DFT results

## Al$_2$B$_2$P$_3$As in P3m1, trigonal
HSE06 results
volume: 16.3 Å³ per atom

## ZrNi6Al in P4/mmm, -1.5% biaxial strain in the (110) plane
GGA-PBEsol results
density of states within about 0.2 eV of the Fermi level: 0.719 states/eV per atom
energy relative to the unstrained cell: 5.758 meV/atom
mean in-plane stress, positive in tension: -5.380 GPa

## MgPd$_2$Zn$_3$ in P6/mmm, hexagonal
r²SCAN results
lowest optical phonon at the zone centre (negative if imaginary): 40.32 cm⁻¹

## SrRuO$_3$ in I4/mcm, tetragonal, +2% uniaxial strain along [001]
mBEEF results
volume: 12.3 Å³ per atom
observed: unstrained SrRuO3 (Pnma): volume 12.08 Å³/atom (diffraction)